At the DFT-HSE06 level, As4 Bi3 Sb1 Sc4 Y4 [R3m, rhombohedral] shows a calculated energy gap of 0.00 eV.
According to DFT-HSE06, a (010)-oriented Pb4 S5 Sn1 surface [C2/m, monoclinic] (slab thickness = 4.1 Å) has a calculated energy gap of 2.28 eV. Measurements on bulk Pb0.8Sn0.2S (alloy, Pnma) find a band gap of 1.22 eV (295 K, diffuse reflectance).
At the HISS level, Pd2 Ti1 Zr3 [P4mm, tetragonal] shows a calculated energy gap of 0.00 eV.
According to DFT-PBEsol, Mn3Pt4Ni4 [Immm] has a calculated energy gap of 0.00 eV.
At the r²SCAN0 level, SrAu2SnS4 [I222] shows a calculated energy gap of 2.85 eV.
According to HISS, HgZn3S3Se [R3m] has a calculated energy gap of 2.19 eV.
At the DFT-HSE06 level, a (110)-oriented Mn1 Ti1 V1 W1 surface [F-43m, cubic] (slab thickness = 4.2 Å) shows a calculated energy gap of 0.00 eV.
According to HSE06+D3, S1 Se4 Te1 W3 [P1, triclinic] has a calculated energy gap of 1.41 eV.
According to DFT-HSE06, Ba2 K1 O1 Sb1 [C2/m, monoclinic] has a calculated energy gap of 0.84 eV.
According to DFT-r2SCAN, a (111)-oriented Mg1 Pt3 surface [Pm-3m, cubic] (slab thickness = 4.5 Å) has a calculated energy gap of 0.00 eV.
According to DFT-r2SCAN, a (110)-oriented Mn1 Ni1 Sn1 surface [F-43m, cubic] (slab thickness = 8.2 Å) has a calculated energy gap of 0.00 eV.
According to HSE06+D3(BJ), S1 Se7 Sn4 [Cm, monoclinic] has a calculated energy gap of 1.37 eV.
According to DFT-HSE06, the (311) surface of ScRh3 [Pm-3m] (4.7 Å film) has a calculated energy gap of 0.00 eV.
At the DFT-HSE06 level, a (001)-oriented Pd4 Pt1 Ta2 surface [C2/m, monoclinic] (slab thickness = 12.6 Å) shows a calculated energy gap of 0.00 eV.
At the DFT-r2SCAN level, La2 Se5 Sn1 [Pbam, orthorhombic] shows a calculated energy gap of 0.00 eV. Experimentally, La2 Se5 Sn1 (phase not stated) has an optical gap of 1.65 eV.
According to vdW-DF3-opt2, the (010) surface of TiV6Mo5 [Cmmm] (6.5 Å film) has a calculated energy gap of 0.00 eV.